{"formula": "stannite-type copper zinc silicon sulfide", "xc": "HSEsol", "heat of formation [eV per atom]": -0.72}
{"formula": "Rb3YCl6", "sg": "P21/c", "xc": "HSE06", "heat of formation [eV per atom]": -2.31}
{"formula": "yttrium chromate(VI)", "sg": "P-4", "case": "NSP calculation", "xc": "r2SCAN+U", "heat of formation [eV per atom]": -2.33}
{"formula": "Hg3WO6", "sg": "P42/mnm", "case": "NSP calculation", "xc": "r2SCAN", "heat of formation [eV per atom]": -1.09}
{"formula": "Ba4TiP4", "sg": "P-43n", "xc": "r2SCAN", "heat of formation [eV per atom]": -1.32}
{"formula": "Ni4AlSi", "sg": "P21/m", "xc": "r2SCAN", "heat of formation [eV per atom]": -0.53}
{"formula": "Na2FeCl4", "sg": "Pbam", "xc": "r2SCAN+U", "heat of formation [eV per atom]": -1.71}
{"formula": "rubidium magnesium phosphate", "sg": "R-3", "xc": "r2SCAN+rVV10", "heat of formation [eV per atom]": -2.74}
{"formula": "lithium aluminate", "sg": "P3121", "xc": "r2SCAN", "heat of formation [eV per atom]": -2.85, "experimental value": "LiAlO2 (P41212): formation enthalpy -1190 kJ/mol (298 K, Kubaschewski's thermochemical tables)"}
{"formula": "LuMgRuBi", "sg": "F-43m", "xc": "r2SCAN", "heat of formation [eV per atom]": -0.09}
{"formula": "elpasolite Cs2NaLuF6", "xc": "r2SCAN", "heat of formation [eV per atom]": -3.59}
{"formula": "LaNiIn4", "sg": "Cmcm", "xc": "r2SCAN", "heat of formation [eV per atom]": -0.49}
{"formula": "V2BS", "sg": "P63/mmc", "xc": "PBE", "heat of formation [eV per atom]": -0.75}
{"formula": "LuThTaO6", "sg": "P-6", "xc": "r2SCAN", "heat of formation [eV per atom]": -3.46}
{"formula": "potassium tetrabromoplatinate(II)", "sg": "P4/mmm", "xc": "r2SCAN+rVV10", "heat of formation [eV per atom]": -1.27, "experimental value": "formation enthalpy -920.5 kJ/mol (single crystal, 298 K)"}
{"formula": "K4Nb(CN)8", "sg": "I-4", "xc": "r2SCAN", "heat of formation [eV per atom]": -0.22}
{"formula": "RuBe2Si", "sg": "Fm-3m", "xc": "r2SCAN", "heat of formation [eV per atom]": -0.02}
{"formula": "Rb2Ag2CrS4", "sg": "Ibam", "xc": "r2SCAN+rVV10", "heat of formation [eV per atom]": -0.84}
{"formula": "Cs3LiPb4", "sg": "Cmcm", "xc": "r2SCAN", "heat of formation [eV per atom]": -0.36}
{"formula": "Na2Nb3B12", "sg": "C2/m", "xc": "PBE", "heat of formation [eV per atom]": -0.37}
{"formula": "BCN", "sg": "R3m", "xc": "PBE", "heat of formation [eV per atom]": -0.66}
{"formula": "PF3·H2O", "sg": "P21", "xc": "r2SCAN+rVV10", "heat of formation [eV per atom]": -1.88}
{"formula": "Ca7As3", "sg": "P63mc", "xc": "PBE", "heat of formation [eV per atom]": -0.85}
{"formula": "lead carbonate", "sg": "R3m", "xc": "r2SCAN", "heat of formation [eV per atom]": -1.48, "experimental value": "PbCO3 (orthorhombic, Pnma): formation enthalpy -699.1 kJ/mol (298 K)"}